Computed values

PBEsol predicts that diamond (carbon) (+1.6% [001] uniaxial strain, lateral dimensions fixed) has a min. optical phonon freq. at Γ (imag. as negative) of 1283 cm⁻¹.
r2SCAN gives CHf₂P [P-3m1] a Debye characteristic temperature from elastic data of 377.1 K.
GW (G0W0 from PBE) predicts that cuprite (red copper oxide) (+1% biaxial strain parallel to (001)) has a computed VBM–CBM gap of 1.07 eV. As measured, unstrained Cu2O (cuprite, Pn-3m) has a band gap of 2.1 eV.
r2SCAN predicts that RuMo3N4 [P-6m2] has a ρ of 9.165 g/cm^3, an average distance from each atom to its closest neighbor of 2.112 Å, an a-axis lattice constant of 2.858 Å, a c of 11.40 Å and a mean Ru-site bond distance (CN = 6) of 2.270 Å.
r2SCAN predicts that SrSi2 [R-3m] has a volume of 24.9 Å³ per atom. In experiments on SrSi2 (P4132), the volume is 23.26 Å³/atom (diffraction).
PET-OMat-S (machine-learned potential) predicts that TiNiSi [F-43m] (remark: doubtful) has a directionally averaged lattice thermal conductivity κL at 300 K of 31.24 W m-1 K-1 and a κl,avg (300 K, no isotope scattering) of 35.54 W m-1 K-1.
PBE gives ordered Hf₀.₅Ti₀.₅Ge [P4/mmm] a density of states within about 0.2 eV of the Fermi energy of 0.287 states/eV per atom and a ⟨vF⟩ of 3.567 10⁵ m/s.
r2SCAN predicts that B2 cobalt monoaluminide [Pm-3m] (+2% [001] uniaxial strain, lateral dimensions fixed) (remark: doubtful) has a ⟨vF⟩ of 2.833 10⁵ m/s.
revPBE gives TiAgIr₂ intermetallic [P4/mmm] a density of states within about 0.2 eV of the Fermi energy of 0.777 states/eV per atom and a ⟨vF⟩ of 3.105 10⁵ m/s.
LDA gives the yttrium aluminum nitride YAlN₂ [P3m1] a min. optical phonon freq. at Γ (imag. as negative) of 171.3 cm⁻¹, a mean clamped-ion dielectric constant of 6.226, a directionally averaged long-wavelength refractive index of 2.495 and a birefringence (ne − no) of -0.143.
PBE+D3 predicts that the magnesium zinc oxide MgZn₂O₃ [P3m1] (under uniaxial strain of +1% in the [0001] direction) (remark: doubtful: the cell isn't fully relaxed) has a volume of 12.4 Å³ per atom.
GW (G0W0 from PBE) gives 2H-aluminium nitride (under biaxial strain of +4.5% in the (0001) plane, other dimensions fixed) a computed minimum direct energy gap of 4.722 eV. When unstrained AlN (P63mc) is measured, the band gap is 6.0 eV (direct).